| Crystal | Space group | Case | Functional | Remark | Result | observed |
|---|---|---|---|---|---|---|
| Sr5Hg2(100) | C2/c, #15 | - | DFT-PBEsol | - | work function 2.48 eV | - |
| Sc2Co3Si | P63/mmc | - | DFT (r2SCAN) | - | ratio of the second-greatest to the greatest of the three principal plasma energies 0.51; share of sunlight that a flat surface absorbs 41 %; transmittance of daylight through a film 10 nm thick 21 %; plasmonic quality −ε1/ε2 at 633 nm 0.05; reflectance at 633 nm 59 %; contrast of the reflectance between polarisations at 633 nm 4 points | - |
| scheelite-type AgTcO4(213) | - | - | DFT (r2SCAN) | - | surface energy 0.29 J/m2 | - |
| PrVO4 | I4_1/a, #88 | - | DFT (r2SCAN) | - | shear modulus 55 GPa; Young's modulus 147 GPa | - |
| Cu4MnTe4 | I-42m | - | DFT (r2SCAN) | - | bulk modulus 56 GPa | - |
| Sn5Se6 | C2/m, #12 | - | HSE06 with spin-orbit coupling | - | inversion energy by HSE06 (negative if inverted) 0.25 eV; band gap by HSE06 with spin-orbit coupling 0.00 eV; topological band gap by HSE06 0.00 eV | - |
| Bi2TiO5 | Cmc2_1, #36 | - | DFT (r2SCAN) | - | Debye mean of the sound speeds 2.51 km/s; highest sound speed in any direction 4.17 km/s; lowest sound speed in any direction 1.86 km/s; acoustic impedance of a polycrystal 25.9 MRayl; least lattice thermal conductivity at 300 K by Cahill's model 0.69 W/(m K) | - |
| TlNb6Se8 | P-3 | - | phonons alone in r2SCAN, at 300 K | - | mean free path of electrons at 300 K in r2SCAN 1.8 nm | - |
| antiperovskite Er3InN | - | - | DFT (r2SCAN) | - | density 9.89 g/cm³; states at Fermi level 0.36 per eV per atom | - |
| Hf3TiO8 | P-1, #2 | - | DFT (r2SCAN) | - | density 8.84 g/cm³; energy above competing phases 27 meV/atom; cohesive energy 7.53 eV/atom | - |
| CaY2O4(100) | Fd-3m, #227 | - | DFT (r2SCAN) | may be polar | surface energy 1.60 J/m2 | - |
| Hf2IrN2 | I4/mmm, #139 | - | DFT (r2SCAN) | - | highest vibration at Γ, without the longitudinal shift 708 cm⁻¹; lowest optical vibration 112 cm⁻¹; root-mean-square frequency of the vibrations 357 cm⁻¹ | - |
| CaRh2O4 | Pnma, #62 | - | DFT (r2SCAN) | - | magnetic moment 0.00 μB/atom | - |
| mitrofanovite Pt3Te4 | - | - | DFT (r2SCAN) | - | resistivity at 300 K 18.9 μΩ cm | resistivity 26 μΩ cm (trigonal layered mitrofanovite, single crystal, in the basal plane, 295 K, four-point probe) |
| stannite-type CuZn2GaSe4 | - | - | HSE06 with spin-orbit coupling where it matters, over all directions | - | electron effective mass 0.14 m_e | - |
| Ti3ZnO | Pm-3m | - | DFT-PBEsol | - | density 5.64 g/cm³; energy above competing phases 50 meV/atom; states at Fermi level 1.06 per eV per atom | - |
| Cu3TiTe4(100) | P-43m, #215 | - | DFT (r2SCAN) | - | surface energy 0.41 J/m2 | - |
| AgCu2AsTe4 | I-4, #82 | - | DFT (r2SCAN) | - | volume 28.1 Å³/atom | - |
| Ba5OS4 | I4, #79 | - | hybrid DFT (HSE06) | - | calculated band gap 3.24 eV | - |
| V3Cr2B6 | Cmmm, #65 | - | DFT (r2SCAN) | - | calculated band gap 0.00 eV | - |
| orthorhombic CaTiO3 | Pnma, #62 | - | DFT (r2SCAN) | - | lattice thermal conductivity along a at 300 K by the Boltzmann equation in r2SCAN 3.46 W/(m K); lattice thermal conductivity along b at 300 K by the Boltzmann equation in r2SCAN 3.10 W/(m K); lattice thermal conductivity along c at 300 K by the Boltzmann equation in r2SCAN 3.09 W/(m K); free path beyond which half of the heat is carried at 300 K by the Boltzmann equation in r2SCAN 1.6 nm; mean lattice thermal conductivity with one isotope of each element at 300 K by the Boltzmann equation in r2SCAN 3.24 W/(m K); share of the heat-carrying phonons' scattering that is by four-phonon collisions at 300 K by the Boltzmann equation in r2SCAN 19.3 % | thermal conductivity 0.0473 W/(cm K) (317.8 K), thermal conductivity 0.0439 W/(cm K) (335.2 K) |
| ZnGa2S4 | P-42m, #111 | - | AMSET without the carriers' screening of phonons (r2SCAN's bands fitted to HSE06's, with spin-orbit coupling) | - | share of polar phonons in the pure crystal's scattering of electrons at 600 K 96 %; ratio of the best axis's peak power factor with electrons at 600 K by AMSET to the worst axis's at that doping 1.1; peak power factor with electrons at 600 K by AMSET along the best axis 3.9 μW/(cm K²); conductivity with 10¹⁹ electrons per cm³ at 600 K by AMSET 68 S/cm; mobility with 10¹⁹ electrons per cm³ at 600 K by AMSET 42 cm²/(V s) | - |
| CdBeSe2 | I-42d, #122 | temperature: 300 | DFT (r2SCAN) | - | lattice thermal conductivity in its best direction at 300 K by the Boltzmann equation in r2SCAN 7.59 W/(m K); mean lattice thermal conductivity with one isotope of each element at 300 K by the Boltzmann equation in r2SCAN 7.36 W/(m K); share of the heat-carrying phonons' scattering that is by four-phonon collisions at 300 K by the Boltzmann equation in r2SCAN 11.0 %; free path beyond which half of the heat is carried at 300 K by the Boltzmann equation in r2SCAN 161.8 nm; lattice thermal conductivity along a at 300 K by the Boltzmann equation in r2SCAN 7.59 W/(m K); lattice thermal conductivity along b at 300 K by the Boltzmann equation in r2SCAN 7.59 W/(m K) | - |
| LaCu2Ga5 | Immm | - | anisotropic Eliashberg theory in r2SCAN | - | superconducting temperature by anisotropic Eliashberg theory in r2SCAN, with any correction for spin-orbit coupling 0.5 K | - |
| Sc2InAl | Fm-3m, #225 | - | r2SCAN, from the Fermi surface | - | mean plasma frequency 3.24 eV | - |
| Th3SiBi2 | Fddd, #70 | gap: HSE06, wavelength: 193, period: 100, width: 30, height: 150 | r2SCAN, with independent particles | - | film's refractive index n at 193 nm 1.09; film's extinction coefficient k at 193 nm 2.60 | - |
| Hf2Ge | I4/mcm, #140 | - | DFT (r2SCAN) | - | volume 19.2 Å³/atom | - |
| chalcopyrite CdSiAs2 | - | temperature: 300 | Boltzmann equation in PET-MAD, on a structure that the potential relaxed and DFT didn't | - | mean lattice thermal conductivity at 300 K by the Boltzmann equation in a learned potential 8.66 W/(m K); lattice thermal conductivity in its best direction at 300 K by the Boltzmann equation in a learned potential 8.84 W/(m K); lattice thermal conductivity in its worst direction at 300 K by the Boltzmann equation in a learned potential 8.29 W/(m K); ratio of the best direction's lattice thermal conductivity to the worst's at 300 K by the Boltzmann equation in a learned potential 1.07; mean lattice thermal conductivity with one isotope of each element at 300 K by the Boltzmann equation in a learned potential 8.79 W/(m K); mean width of the phonons, as a share of their frequency, at 300 K by the Boltzmann equation in a learned potential 0.90 % | - |
| NaGaTe2 | I4/mcm, #140 | - | MPB, on r2SCAN+rVV10 with the gap of HSE06 | the shortest wavelength that was tried | shortest wavelength at which a waveguide's dispersion is anomalous 1595 nm | - |
| Ag2CdSiSeS3 | Cm | - | HSE06 with spin-orbit coupling | - | excess of the least direct gap over the band gap by HSE06 with spin-orbit coupling 0.14 eV; narrowing of HSE06's band gap by spin-orbit coupling 0.01 eV | - |
| NiV2O6 | P42/mnm | (100) surface | r2SCAN+U | - | ionization potential 7.77 eV | - |
| Cd5OS4 | I-4 | temperature: 600, bands: hse06, carriers: electrons, doping: 19 | r2SCAN's bands fitted to HSE06's (with spin-orbit coupling) | - | band gap of the bands used, in HSE06 with spin-orbit coupling 1.73 eV | - |